Calculations on the (010) surface of RhSnTe (P21/c) (9.9 Å film) with HSE06 (remark: doubtful: it includes the strain energy of another functional's geometry) yield an E_surf of 1.1 J/m2. Calculations on a neutral C interstitial in Nb4Cr4CN3 (Amm2) (24-atom cell, from the pure elements) with r2SCAN yield a defect formation enthalpy ΔHf of 1.0 eV. With PBEsol, we obtain for the point defect Rh_Mo (site 2 of 2) in β′-molybdenum trioxide (1 in 8) a lattice constant a of 7.311 angstrom, a unit-cell edge length b of 7.463 angstrom, a cell parameter along the c axis of 10.53 angstrom, an avg. dopant–NN distance (6 neighbors) of 1.921 angstrom and a change in average atomic volume of -3.702 %. With PBEsol, we obtain for the point defect Al_Ru^0 in RuCoAl (F-43m, cubic) (24-atom cell) an average outward movement of the atoms coordinating the defect site of 0.064 angstrom and a maximum host-atom displacement of 0.110 angstrom. Calculations on Mn substituting for Co in Ca2CoC2N2 (C2/c) (1 in 4) with PBEsol (remark: doubtful: it relaxed to a cell whose proportions differ from the given one's by over 8%) yield an average DOS within approximately ±0.4 eV of the Fermi level of 0.244 states/eV per atom, an electron spin polarization in an energy window around EF of 3.27 %, a total spin moment ms of the cell of 0.560 μB and a largest on-site spin moment of 0.155 μB. With HSE06, we obtain for TlInF3 (C2/m, monoclinic) a calculated E_gap of 3.1 eV. Calculations on LaCu2F6 (C2/m, monoclinic) with r2SCAN yield an average DOS within approximately ±0.2 eV of the Fermi level of 0.330 states/eV per atom, an electron spin polarization in an energy window around EF of -100 % and a largest on-site spin moment of 0.434 μB. With BEEF-vdW, we obtain for Hf3Co2NiSi3 (P3m1, trigonal) (remark: doubtful: it includes the strain energy of another functional's geometry) a formation energy per atom of -0.4 eV per atom. With PBEsol, we obtain for the (10-10) surface of CrIr5 (P-62m) (8.1 Å film) a workfunction of 5.2 eV. Calculations on the point defect Re_Mn in ScHfMn4 (F-43m, cubic) (1 in 16) with PBEsol yield an average DOS within approximately ±0.4 eV of the Fermi level of 1.154 states/eV per atom, a total spin moment ms of the cell of 7.29 μB and a largest on-site spin moment of 0.761 μB. Calculations on strontium telluride (P6_3/mmc, hexagonal) with optPBE-vdW (remark: doubtful: it includes the strain energy of another functional's geometry) yield a formation energy per atom of -1.8 eV per atom. With r2SCAN, we obtain for TiCu2Al (10-10) (P6_3/mmc, hexagonal) (3.5 Å film) an E_surf of 2.3 J/m2. Calculations on GaAl6P3As4 (P-1, triclinic) with PBEsol+D3(BJ) yield an average DOS within approximately ±0.4 eV of the Fermi level of 0.369 states/eV per atom. With r2SCAN, we obtain for Cs4Pb4I3Cl9 (Pm) a CBM effective mass of 0.90 mₑ. With LDA, we obtain for θ-Al2O3 (C2/m) (remark: doubtful: it includes the strain energy of another functional's geometry) a formation energy per atom of -3.3 eV per atom. Experimentally, Al2O3 (phase not stated) has a formation enthalpy of -1669.8 kJ/mol (298 K). Calculations on SrZrPt2 (P4/mmm, tetragonal) with rMS-RPBEl yield an average DOS within approximately ±0.2 eV of the Fermi level of 0.542 states/eV per atom and a Fermi-surface average of vF of 4.948 10⁵ m/s. Calculations on the point defect V_Ti^0 (site 3 of 4) in Ti3Se5 (P-1, triclinic) (32-atom cell, Ti-rich) with r2SCAN+SOC (remark: doubtful: it includes the strain energy of another functional's geometry) yield a defect formation enthalpy ΔHf of 3.5 eV. Calculations on WC-type zirconium monotelluride with r2SCAN yield a lattice constant a of 3.804 angstrom and a cell parameter along the c axis of 3.872 angstrom. Experiment gives it a = 3.763, c = 3.862 Å (diffraction). Calculations on the (100) surface of Sc4GeO8 (C2/m) (15.1 Å film) with HSE06 yield a calculated minimum direct energy gap of 4.988 eV. Calculations on MgZr3 (100) (Pmmn, orthorhombic) (10.3 Å film) with HSE06 yield a workfunction of 4.1 eV. With HSE06, we obtain for CaZnPH (11-20) (R-3m, rhombohedral) (8.0 Å film) a calculated E_gap of 2.1 eV. With PBEsol, we obtain for RbKMgH4 (100) (I4mm, tetragonal) (8.1 Å film) an ionization potential (IP) of 3.5 eV. Calculations on SmTlS2 (11-20) (R-3m, rhombohedral) (4.1 Å film) with r2SCAN yield an electron affinity of 4.6 eV. Calculations on Cs4RhO4 (010) (C2/m, monoclinic) (6.6 Å film) with r2SCAN+D3(BJ)-ATM yield an E_surf of 0.4 J/m2.